* SrRuO3 (Imma): GGA-PBE (remark: doubtful) largest atomic spin magnetic moment 1.068 μ_B; vs lab value: SrRuO3 (Pnma): ordered moment 1.4 μB (for Ru, neutron powder diffraction)
* WVSeTe3 (P3m1), +1.2% biaxial strain parallel to (0001): r²SCAN largest atomic spin magnetic moment 1.183 μ_B
* Na2CoMo2O8 (P-1): r²SCAN largest atomic spin magnetic moment 2.680 μ_B
* ScCr3ZnO8 (P63mc): r²SCAN largest atomic spin magnetic moment 2.470 μ_B